HSE06 hybrid DFT gives Br6InPbSm [P-31c] (remark: 4f levels left out) a theoretical band gap with SOC of 3.09 eV and a theoretical lowest direct bandgap including spin-orbit interaction of 3.09 eV.
r2SCAN + SOC predicts that MnPd3Zn12 [P4/mmm] has a m_L(Mn) with spins along the c direction of 0.015 Bohr magnetons and an orbital moment μ_L of Mn for spins parallel to the a axis of 0.011 Bohr magnetons.
r2SCAN meta-GGA gives Au-197 Mossbauer data on AuCu2Mg3Y3 [P-62m] a quadrupole splitting ΔE_Q of Au of 0.69 mm/s, a main component V_zz of the EFG tensor at Au of 6.48 ×10²¹ V/m² and an EFG asymmetry (Au) of 0.00.
r2SCAN meta-GGA predicts that Ir-193 Mossbauer data on IrZn [C2/m] has a quadrupole splitting ΔE_Q of Ir of 0.89 mm/s, a main component V_zz of the EFG tensor at Ir of 5.57 ×10²¹ V/m² and an EFG asymmetry (Ir) of 0.44.
r2SCAN meta-GGA gives FeCoNi6 [P4/mmm] a ⟨q_Bader⟩(Fe) of 0.52 e, a ⟨q_Bader⟩(Co) of 0.25 e and a ⟨q_Bader⟩(Ni) of -0.13 e.
r2SCAN meta-GGA gives Fe2CoPt [P4/mmm] a main component V_zz of the EFG tensor at Pt of 3.40 ×10²¹ V/m² and an EFG asymmetry (Pt) of 0.00.
r2SCAN + SOC predicts that melilite-type Ba2MnO7Si2 has a magnetocrystalline anisotropy energy per unit volume of 0.0013 MJ/m³ and a magnetic anisotropy ΔE of 0.0015 meV per magnetic atom.
r2SCAN meta-GGA gives Au-197 Mossbauer data on Au2CLa6N [P21/c] a quadrupole splitting ΔE_Q of Au of 0.66 mm/s, a main component V_zz of the EFG tensor at Au of 6.20 ×10²¹ V/m² and an EFG asymmetry (Au) of 0.17.
r2SCAN meta-GGA gives TiNiIrPt [Pmmm] a main component V_zz of the EFG tensor at Ir of 12.1 ×10²¹ V/m², an EFG asymmetry (Ir) of 0.91, an Ir NQCC (absolute value) of 239 MHz and a highest ν_NQR(Ir) of 135 MHz.
r2SCAN + SOC gives electrons in YIrGe2 [Immm] (remark: The undoped crystal's own electrons and holes change the coefficient by 10 μV/K or more up to 10²¹ per cm³ at 300 K, up to 10²¹ at 600 K and up to 10²¹ at 900 K, and the second set's often at heavier doping and lower temperature too. Those values hang on the overlap, and on giving electrons and holes the same relaxation time. HSE06 gives these bands no gap) a largest ratio of power factor to scattering time at 300 K of 0.39 ×10¹⁰ W/(m K² s) and a largest ratio of power factor to scattering time at 600 K of 1.5 ×10¹⁰ W/(m K² s).
r2SCAN meta-GGA predicts that Au-197 Mossbauer data on Au3Hf2Pt3 [R32] has a quadrupole splitting ΔE_Q of Au of -3.01 mm/s, a main component V_zz of the EFG tensor at Au of -26.2 ×10²¹ V/m² and an EFG asymmetry (Au) of 0.73.
r2SCAN meta-GGA gives ruthenium monosilicide [Immm] a lowest plasmon energy ħω_pl of 23.64 eV, a luminous transmittance T_lum for a 10 nm thin film of 37 % and a bandwidth of hyperbolic dispersion of 0.38 eV.
r2SCAN + SOC predicts that p-type transport in calcium titanium sulfide [Pnma] (remark: The undoped crystal's own electrons and holes change the coefficient by 10 μV/K or more up to 10¹⁸ per cm³ at 600 K and up to 10¹⁹ at 900 K, and the second set's often at heavier doping and lower temperature too. Those values, of which some even have their sign reversed, hang on the gap, and on giving electrons and holes the same relaxation time. r2SCAN usually makes a gap too narrow. HSE06 gives these bands a gap of 1.00 eV) has a largest ratio of power factor to scattering time at 900 K of 43 ×10¹⁰ W/(m K² s).
r2SCAN+U predicts that HoO3V [P21/c] has a cell volume per atom of 11.1 Å^3/atom. In the lab, HoO3V (Pnma) shows a volume of 11.35 Å³/atom (diffraction).
r2SCAN meta-GGA predicts that SrAuSn [P-6m2] has a main component V_zz of the EFG tensor at Au of 45.7 ×10²¹ V/m² and an EFG asymmetry (Au) of 0.00.
r2SCAN meta-GGA gives Nb4Cr2Ga3C3 [C2/c] an E_hull of 65 meV atom⁻¹.
r2SCAN + SOC gives Fe3Ni4 [I4/mmm] a magnetocrystalline anisotropy energy per unit volume of 1.19 MJ/m³, a magnetic anisotropy ΔE of 0.083 meV per magnetic atom, an anisotropy field B_a of 1.8 T, a dimensionless magnetic hardness (κ) of 0.72 and a theoretical maximum energy product of 577 kJ/m³.
r2SCAN+rVV10 gives In(101) on BiOCl(001) (matlockite structure) an interfacial distance of 3.27 Å.
r2SCAN + SOC gives KFe(SO4)2 [C2/m] a magnetocrystalline anisotropy energy per unit volume of 0.046 MJ/m³ and a magnetic anisotropy ΔE of 0.048 meV per magnetic atom.
r2SCAN+rVV10 with HSE06 band edges gives Fd-3m Ge(111) on Fd-3m Si(111) a VBM of Ge relative to Si of 0.84 eV and a CBM of Ge relative to Si of 0.39 eV. When the interface of Ge with Si is measured, the conduction band offset is 0.15 eV (in size, n-n heterojunction, mostly alloyed junctions, I-V and C-V). When the interface of Si with Ge is measured, the valence band offset is 0.83 eV (Ge's edge is the higher, (100) face, pseudomorphic, strained Ge on Si substrate, X-ray photoelectron spectroscopy).
HSE06 hybrid DFT gives the point defect C_N in a-N40O20Si40 (avg. over sites) (remark: this method failed its lab check in oxides; a learned potential made the glass; often metastable) a (2+/1+) thermodynamic transition level above the valence band edge of -0.25 eV and a (2+/1+) thermodynamic transition level below the conduction band edge of 4.93 eV.
r2SCAN + SOC predicts that LaMoMnSi2 [I-4m2] has a m_L(La) with spins along the c direction of -0.020 Bohr magnetons, a m_L(Mn) with spins along the c direction of 0.022 Bohr magnetons, an orbital moment μ_L of La for spins parallel to the a axis of -0.018 Bohr magnetons, an orbital moment μ_L of Mo for spins parallel to the a axis of -0.008 Bohr magnetons and an orbital moment μ_L of Mn for spins parallel to the a axis of 0.016 Bohr magnetons.
r2SCAN+rVV10 gives Ba4PS2 [Cmcm] a cell volume per atom of 35.7 Å^3/atom.
r2SCAN meta-GGA gives AuBa4Ir [I4/mcm] an Ir NQCC (absolute value) of 291 MHz, a highest ν_NQR(Ir) of 158 MHz, a main component V_zz of the EFG tensor at Au of -0.92 ×10²¹ V/m², an EFG asymmetry (Au) of 0.00, an Au NQCC (absolute value) of 12.1 MHz and a highest ν_NQR(Au) of 6.06 MHz.
r2SCAN with HSE06 band edges predicts that K on Ba's site in Ba5SrO6 [C2/m] (site 4g at 0 0.34 0, in the growth that favours it most) has a ΔE_f(q = 0) with the Fermi energy at the VBM of 0.55 eV.
r2SCAN with HSE06 band edges gives the point defect Li_Mg in Au2F8Mg [P21/c] (defect formation energy minimized over growth conditions) (remark: further charges may be stable) a formation energy for E_F in the middle of the band gap of 0.44 eV.
r2SCAN meta-GGA gives BaO6PtRu [P312] a root-mean-square displacement of barium along the c axis at 298 K of 0.085 Å, an rms vibrational amplitude of barium in a direction perpendicular to c at 298 K of 0.108 Å, a root-mean-square displacement of platinum along the c axis at 298 K of 0.086 Å, an rms vibrational amplitude of platinum in a direction perpendicular to c at 298 K of 0.069 Å, a root-mean-square displacement of ruthenium along the c axis at 298 K of 0.089 Å and an rms vibrational amplitude of ruthenium in a direction perpendicular to c at 298 K of 0.071 Å.
r2SCAN + SOC predicts that Al2Cu5Mn [P4/mmm] has a magnetocrystalline anisotropy energy per unit volume of 0.077 MJ/m³ and a magnetic anisotropy ΔE of 0.048 meV per magnetic atom.
r2SCAN+rVV10 gives LaCd(111) (Pm-3m) on top of Si2N2O(100) (Cmc21) (remark: this method failed a lab check: work of separation) a work of separation per unit area of 2.83 J/m2.
r2SCAN + SOC gives conduction electrons in Ag4P2S7 [C2/c] a largest ratio of power factor to scattering time at 600 K of 16 ×10¹⁰ W/(m K² s) and a largest ratio of power factor to scattering time at 900 K of 23 ×10¹⁰ W/(m K² s).
r2SCAN meta-GGA predicts that Ga2PtY2 [C2/m] has a main component V_zz of the EFG tensor at Pt of 21.4 ×10²¹ V/m² and an EFG asymmetry (Pt) of 0.25.
r2SCAN with HSE06 band edges gives the point defect Nb_Ti in O8Sr6Ti [Fm-3m] (defect formation energy minimized over growth conditions) (remark: further charges may be stable) a formation energy for E_F in the middle of the band gap of -2.19 eV.